Computed values

Formula & Space group & System & Theory & Remark & Result & experiment \\
\hline
Ruddlesden-Popper FeO4Sr2 & - & - & r2SCAN & the magnetic order is undecided & highest magnetic moment on any atom 3.14 μB; J_s 0.49 T; magnitude of the spin polarization at the Fermi level 35 %; energy of the lowest non-ferromagnetic order relative to the ferromagnetic state 1 meV per magnetic atom & ordered moment 3.5 μB (for Fe, the largest in a cycloid that falls to 1.9 μB, at 1.8 K, by neutron diffraction, on a powder) \\
Bi2ZnO5 & Pbca & start: r²SCAN & GW (G₀W₀@r2SCAN) & - & calculated bandgap 1.60 eV & - \\
Bi15NbO48Sc16 & P1 & - & r2SCAN & - & ρ 7.20 g/cm3; formation energy with respect to competing phases 78 meV atom⁻¹; cohesive energy of the solid 5.58 eV per atom & - \\
NiSi2 & Fm-3m & - & r2SCAN & - & bulk modulus B 162 GPa & - \\
AgCo2Te4 & Fd-3m & - & r2SCAN & - & bulk modulus B 75 GPa & - \\
MgO16Se16Zn31 & C2 & - & r2SCANh & - & calculated fundamental gap including spin–orbit effects 1.82 eV; ρ 5.65 g/cm3; formation energy with respect to competing phases 121 meV atom⁻¹ & - \\
ZrCoGa & P-62m & (11-21) surface & r2SCAN & - & surface energy 1.90 J/m2 & - \\
PdCu & I41/amd & - & r2SCAN & - & ρ 10.59 g/cm3; formation energy with respect to competing phases 23 meV atom⁻¹; cohesive energy of the solid 4.10 eV per atom; DOS at the Fermi level 0.24 per eV per atom & - \\
Dy3Cu7Si4 & C2/m & - & r2SCAN & 4f levels left out & calculated bandgap 0.00 eV & - \\
M'-LuO4Ta & - & - & r2SCANh & - & magnetic moment 0.00 μB per atom & - \\
Al4Fe3Mn2 & C2/m & (110) facet, slab: large & r2SCAN & - & meta-GGA (r2SCAN) adsorption energy for *H -0.578 eV & - \\
RbAgZrS3 & Cmc21 & - & HSE06 & - & calculated bandgap 2.21 eV & - \\
CaMg2Ni9 & R-3m & (02-21) facet & r2SCAN & on (02−21), next to Ca, Mg and Ni & H2 dissociated-state energy with the fragments next to each other (r2SCAN meta-GGA) -1.41 eV & - \\
B2CoO4 & C2/c & - & r2SCAN+U & - & elastic shear modulus 104 GPa; Young modulus 265 GPa & - \\
CoGa3 & P42/mnm & (111) facet & r2SCAN & - & meta-GGA (r2SCAN) adsorption energy for *F -1.037 eV & - \\
AuCd8Hg7Se8Te8 & P1 & - & r2SCAN+rVV10 & - & mean atomic volume 31.2 Å³ per atom & - \\
CaO9Zr4 & C2/m & - & r2SCAN & - & formation energy -3.59 eV per atom & - \\
Mg7Tl5 & Cmmm & (100) facet & r2SCAN+rVV10 & - & work function Φ 3.80 eV & - \\
Zr2CoAs & P21/m & - & r2SCAN & - & magnetic moment 0.00 μB per atom & - \\
Gd2NiO6Pt & P21/c & (11-3) facet & r2SCAN & - & surface energy 1.57 J/m2 & - \\
AgBaIn3 & I4mm & - & r2SCAN & - & bulk modulus B 46 GPa & - \\
zinc-blende InP & F-43m & - & r2SCAN+rVV10 & - & Wulff shape elongation 1; ECS flatness 1; largest {hkl} Wulff area fraction 93 %; weighted surface energy γ̄ (Wulff shape) 0.86 J/m2; 5 nm particle formation energy -0.174 eV per atom; sphericity (Wulff construction) 0.92 & surface energy 0.86 J/m² (single crystal, (110) face, indentation bend fracture) \\
Bi3LaTe6 & P21/m & neutral tellurium vacancy, μ_Te at the Te-rich limit & r2SCAN+rVV10 & - & ΔE_f 1.60 eV & - \\
Na3O4Zn2 & Pnnm & - & r2SCAN+rVV10 & - & calculated bandgap 0.00 eV & - \\